Calculated properties

Compound	Space group	System	Theory	Volume [A^3/atom]	measured
rutile SnO2	P42/mnm	-	DFT-HSE06	12.1	volume 11.92 Å³/atom (diffraction)
Sc<sub>2</sub>AgIn	P4/mmm	at 1 gigapascals	DFT-HSE06	21.1	-
CaZrN<sub>2</sub>	R-3m	at 8 gigapascals	SevenNet-0 (machine-learned potential)	12.9	-
NiAs-type BeTe	P6<sub>3</sub>/mmc	-	vdW-DF-cx	19.2	-
In<sub>3</sub>NP<sub>2</sub>	P3m1	-	DFT-r2SCAN	22.1	-
CdZn<sub>2</sub>In<sub>2</sub>O<sub>6</sub>	R3m	ε<sub>biax</sub> = -3% in the (11-20) plane	DFT-PBEsol	13.1	-
SrLaAg<sub>2</sub>Sb<sub>2</sub>	P-3m1	-	DFT-PBEsol	26.7	-
Cu<sub>3</sub>TaSe<sub>2</sub>STe	Cm	-	DFT-PBEsol	22.2	-